Computed values

HfTiO4 (space group Cm) | GGA-PBE | volume: 13.7 Å³ per atom
Bi4O4SeTe (space group C2/m), +3% axial strain along [001] at fixed cross-section | GGA-PBE | energy relative to the unstrained cell: 6.764 meV/atom | uniaxial stress, positive in tension: 3.750 GPa
MgGeN2 (space group P3m1) | LDA | volume: 11.7 Å³ per atom
TiMo2TaSe8 (space group Pmm2) | r2SCAN+rVV10 | formation energy: -0.86 eV per atom
Sr2HfTiO6 (space group P4/mmm), 6 GPa | GGA-PBEsol | volume: 12.4 Å³ per atom
HfZrSi2O8 (space group I-4m2), (001) plane strained biaxially by +1.5% | GGA-PBEsol | strain normal to the (001) plane: -0.875 %
bayerite (H3AlO3), (100) plane strained biaxially by -1% | PBE+D3 | mean electron effective mass: 0.43 electron masses
Sn9Si7 (space group Cm), +1.2% biaxial strain in the (001) plane | r²SCAN | volume: 28.5 Å³ per atom
YNbO4 (space group P21) | MACE-MPA-0 (machine-learned potential) | bulk modulus: 129 GPa
MgGeSi2N4 (space group I-4), at 8 GPa | GGA-PBEsol | density of states within about 0.2 eV of the Fermi level: 0.058 states/eV per atom
MgLa2GeO6 (space group P4/mmm) | GGA-PBEsol | volume: 11.4 Å³ per atom
WSnS4 (space group P-6m2) | PBE+D3(BJ) | volume: 19.5 Å³ per atom
defect chalcopyrite HgGa2Se4 (space group I-4), -1% biaxial strain in the (110) plane | PET-MAD-S 1.6 (machine-learned potential) | energy relative to the unstrained cell: 1.213 meV/atom | mean in-plane stress, positive in tension: -0.772 GPa
MgLiSn (space group F-43m) | GGA-PBEsol | volume: 21.3 Å³ per atom
wurtzite InSb (space group P63mc) | SCAN | volume: 34.6 Å³ per atom [experiment: InSb (F-43m): volume = 33.98 Å³/atom (diffraction)]
FeIrNi2 (space group Pmm2), 6 GPa | GGA-PBE | lattice constant a: 3.591 Å | lattice constant b: 3.652 Å | lattice constant c: 7.226 Å | density: 12.81 g/cm³ | mean distance to the nearest neighbour: 2.509 Å | shortest distance from Ir to its first shell of neighbours: 2.543 Å
HfTiV4H8 (space group I-4), at 4 GPa | PET-OMAD-S (machine-learned potential) | volume: 7.4 Å³ per atom
ordered AlP0.5As0.5 (space group R3m) | GGA-PBEsol | lattice constant a: 3.941 Å | lattice constant c: 19.32 Å | density: 3.064 g/cm³ | mean distance to the nearest neighbour: 2.393 Å | shortest distance from As to its first shell of neighbours: 2.433 Å | longest distance from As to its first shell of neighbours: 2.456 Å
CdSnSSe (space group Pmm2), constrained to the PbSnSSe lattice | GGA-PBE | calculated band gap: 0.00 eV
alpha-quartz SiO2 | GGA-PBEsol | energy relative to the Pna21 structure: 2.85 meV/atom
Ti3Mo3Cu7 (space group R3m) | EAM (force field) | lowest optical phonon at the zone centre (negative if imaginary): 74.88 cm⁻¹
PtNiSi4 (space group R-3m) | SCAN | density of states within about 0.2 eV of the Fermi level: 0.306 states/eV per atom
BaRhAgAs2 (space group I-4m2), -3% biaxial strain in the (001) plane | GGA-PBE | lattice constant a: 4.297 Å | lattice constant c: 12.32 Å | density: 7.272 g/cm³ | mean distance to the nearest neighbour: 2.745 Å | shortest distance from As to its first shell of neighbours: 2.563 Å | longest distance from As to its first shell of neighbours: 2.563 Å
NaTiSi2O6 (space group C2/c) | SCAN | largest spin moment on one atom: 0.859 μB